Calculated properties

Crystal  Symmetry  Case  Method  Remark  Result  measured
M-type lutetium tantalate  -  Ta-site Li (Li_Ta), 1 of 4 replaced  AK13  -  calculated widest gap near the Fermi level 2.670 eV; calculated gap between filled and empty levels 1.371 eV  -
(11-20) rhombohedral BeZn3Se4 surface  R3m  slab thickness = 7.8 Å  HSE06 hybrid DFT  -  calculated smallest direct gap 3.204 eV  -
(001) tetragonal W2Mo surface  I4/mmm  slab thickness = 9.4 Å  r2SCAN meta-GGA  -  mean distance to the nearest neighbour 2.654 Å; distance between the film's outermost nuclei 7.549 Å; shortest distance between two atoms 2.623 Å  -
(100) tetragonal MgAg2GeO4 surface  I-4  slab thickness = 7.5 Å  DFT-LDA  doubtful: it includes the strain energy of another functional's geometry  surface energy 1.17 J/m²  -
(10-10) hexagonal Y3ZnGa3Ge2 surface  P-62m  slab thickness = 18.3 Å  HISS  doubtful: it includes the strain energy of another functional's geometry  surface energy 1.04 J/m²  -
tetragonal Ti2Co2Cu2GaIn  P-4m2  -  DFT (PBEsol)  -  density of states within about 0.4 eV of the Fermi level 0.796 states/eV per atom  -
(100) tetragonal SrPt2GaGe surface  P4/nmm  slab thickness = 6.5 Å  HSE06 hybrid DFT  doubtful: it includes the strain energy of another functional's geometry  surface energy 0.85 J/m²  -
(110) tetragonal SrRhAuGa2 surface  P4/nmm  slab thickness = 8.7 Å  r2SCAN meta-GGA  doubtful  density of states within about 0.2 eV of the Fermi level 0.394 states/eV per atom  -
(100) tetragonal VPd5Au2 surface  I4/mmm  slab thickness = 5.9 Å  HSE06 hybrid DFT  -  calculated band gap 0.00 eV  -
tetragonal Ba4BiSe2  I41/amd  -  WC  -  density of states within about 0.4 eV of the Fermi level 0.609 states/eV per atom  -
L10 CoPt  P4/mmm  -  r2SCAN+rVV10  -  density of states within about 0.4 eV of the Fermi level 0.845 states/eV per atom; spin polarisation near the Fermi level -63.58 %; largest spin moment on one atom 2.149 μB  ordered moment = 1.7 μB (for Co, on a powder)
monoclinic In4Al2NP5  Pm  neutral Al-on-P antisite (Al_P) (site 1 of 5), 24-atom supercell, elemental reference states  DFT (PBEsol)  doubtful  defect formation energy 3.28 eV  -
tetragonal Mg5Rh4Bi  P4/mmm  Rh-site Ni (Ni_Rh) (14-fold site), 1 of 16 replaced  r2SCAN meta-GGA  -  lattice constant a 3.187 Å; lattice constant c 16.58 Å; mean distance from the doped site to its 14 nearest neighbours 2.875 Å; change in volume per atom -0.206 %  -
delafossite YCuO2  R-3m  Nb substituting for Cu, 14.3% Nb  GW (G₀W₀@r2SCAN)  doubtful: the cells may differ in a second way, such as a distortion that only some of them made, so their differences needn't come from the stated change  calculated widest gap near the Fermi level 1.065 eV; calculated gap between filled and empty levels 1.065 eV  undoped YCuO2 (phase not stated): optical gap = 3.5 eV
ZrP2O6F2  P-3m1  -  DFT-LDA  doubtful: it includes the strain energy of another functional's geometry  energy of formation -3.08 eV per atom  -
(110) tetragonal NbNi surface  P4/mmm  slab thickness = 3.8 Å  DFT (PBEsol)  -  calculated band gap 0.00 eV  -